First-principles data

GeBiTe3 (R-3), +3% axial strain in the [1-100] direction
functional: r2SCAN+D3(BJ)
remark: without LO-TO splitting
highest Γ-point phonon frequency: 289 1/cm

BaPtSe (P6_3/mmc)
functional: r²SCAN
remark: without LO-TO splitting
highest Γ-point phonon frequency: 123 1/cm

LaThN2I (P2_1/m), pressure: 2 GPa
functional: HISS+SOC
remark: without LO-TO splitting
highest Γ-point phonon frequency: 638 1/cm

CdZn4S4Se (I-4m2)
functional: GGA-PBEsol
remark: without LO-TO splitting
highest Γ-point phonon frequency: 320 1/cm

Zr3Ge3N8 (R-3m)
functional: PET-MAD-S 1.6 (machine-learned potential)
remark: without LO-TO splitting
highest Γ-point phonon frequency: 868 1/cm

wurtzite Si0.5Ge0.5 (P6_3mc), pressure: 4 GPa
functional: r²SCAN
remark: without LO-TO splitting
highest Γ-point phonon frequency: 431 1/cm
experiment: Si0.5Ge0.5 (diamond-type random alloy, Fd-3m): highest zone-centre phonon = 490 cm⁻¹ (film, 300 K, Raman scattering)

Ge2SSe (I-42d)
functional: PET-OMat-S (machine-learned potential)
remark: doubtful: it relaxed to a cell whose proportions differ from the given one's by over 8%; without LO-TO splitting
highest Γ-point phonon frequency: 177 1/cm

GaAlB2As4 (Cm)
functional: r²SCAN
remark: without LO-TO splitting
highest Γ-point phonon frequency: 621 1/cm

Mg2Cd3SeTe4 (R3m), biaxially strained by +2.4% in the (10-10) plane
functional: r²SCAN
remark: without LO-TO splitting
highest Γ-point phonon frequency: 291 1/cm

ordered Sn0.3Ge0.1Si0.6 (R3m)
functional: PET-MAD-S 1.6+D3(BJ) (machine-learned potential)
remark: without LO-TO splitting
highest Γ-point phonon frequency: 469 1/cm

Ge2N2S (I4/mmm)
functional: PET-OMAD-S (machine-learned potential)
remark: without LO-TO splitting
highest Γ-point phonon frequency: 704 1/cm

BaIn2Ga2 (I4/mmm), pressure: 6 GPa
functional: r²SCAN
remark: without LO-TO splitting
highest Γ-point phonon frequency: 248 1/cm

TaPdSi (P-62m)
functional: GGA-PBEsol
remark: without LO-TO splitting
highest Γ-point phonon frequency: 390 1/cm

SrCaNCl (R-3m)
functional: r²SCAN
remark: without LO-TO splitting
highest Γ-point phonon frequency: 487 1/cm

Ga2BP3 (I-4m2)
functional: GGA-PBEsol
remark: without LO-TO splitting
highest Γ-point phonon frequency: 648 1/cm

TiNi2Pb (Fm-3m), lattice fixed to that of TiNi2Sn
functional: r²SCAN
remark: without LO-TO splitting
highest Γ-point phonon frequency: 214 1/cm